At the DFT (r2SCAN) level, Lu-doped layered hexagonal AlN (8.33% of cation sites, layers held flat) (clamped to the wurtzite phase's (0001) plane at 0% biaxial strain, one quasi-random Al44Lu4N48 cell) (remark: not checked against measurements) shows a lattice constant a of 3.160 Å and a lattice constant c of 4.494 Å.
According to DFT (r2SCAN), Rb5Cd2Tl11 in Amm2 (axes a < c < b) has a lattice constant a of 5.671 Å, a lattice constant b of 17.799 Å and a lattice constant c of 13.101 Å.
According to DFT-PBEsol, rutile TiO2 ((111) film strained 50% of the way to the lattice of RuO2, space group C2/m, the ideal rutile cell's axes a ≤ b) (remark: not checked against measurements) has a lattice constant a of 4.566 Å, a lattice constant b of 4.566 Å, a lattice constant c of 2.954 Å, a volume per formula unit of 30.79 Å³ and a largest deviation of a cell angle from 90° of 0.9 degrees.
According to DFT (r2SCAN), Y6Pt13Al4 in Im-3m has a lattice constant a of 9.486 Å. In the lab, Y6Pt13Al4 (Im-3m) shows a = 9.442 Å (293 K, diffraction).
According to r2SCAN+rVV10, wurtzite AlN with Zn on 16.7% of the cation sites and V on 8.33% of the cation sites (stress-free, one quasi-random Al36Zn8V4N48 cell) (remark: not checked against measurements) has a lattice constant a of 3.134 Å and a lattice constant c of 5.023 Å.
According to DFT (r2SCAN), polar orthorhombic (Pca21) Hf0.5Zr0.5O2 with Sc on 6.25% of the cation sites and F on 3.12% of the anion sites (stress-free, one quasi-random Hf15Zr15Sc2O62F2 cell) (remark: not checked against measurements) has a lattice constant a of 5.263 Å, a lattice constant b of 5.049 Å and a lattice constant c of 5.083 Å.
According to r2SCAN+rVV10, rock-salt GaN co-doped with 4.17 at.% Zn and 2.08 at.% Nb (cation basis) (stress-free, one quasi-random Ga45Zn2NbN48 cell) (remark: not checked against measurements) has a lattice constant a of 4.222 Å.
At the DFT (r2SCAN) level, PtHg in P4/mmm shows a lattice constant a of 3.002 Å and a lattice constant c of 3.904 Å. In experiments on PtHg (P4/mmm), a = 2.971, c = 3.825 Å (diffraction).
At the DFT (r2SCAN) level, L11 PtCu shows a lattice constant a (hexagonal axes) of 2.718 Å and a lattice constant c (hexagonal axes) of 12.769 Å.
At the r2SCAN+rVV10 level, B1-phase Al0.75Sc0.25N with B occupying 4.17% of cation sites (stress-free, one quasi-random Al34Sc12B2N48 cell) (remark: not checked against measurements) shows a lattice constant a of 4.176 Å.
According to DFT (r2SCAN), polar orthorhombic (Pca21) Hf0.5Zr0.5O2 with Sr on 3.12% of the cation sites and compensating vacancies on 1.56% of the O sites ((111) film at -3% biaxial strain, one quasi-random Zr16Hf15SrO63 cell) (remark: not checked against measurements) has a lattice constant a of 5.208 Å, a lattice constant b of 5.009 Å and a lattice constant c of 5.056 Å.
According to RPBE, L12 MgAg3 has a lattice constant a of 4.220 Å. When it is measured, a = 4.109 Å (diffraction).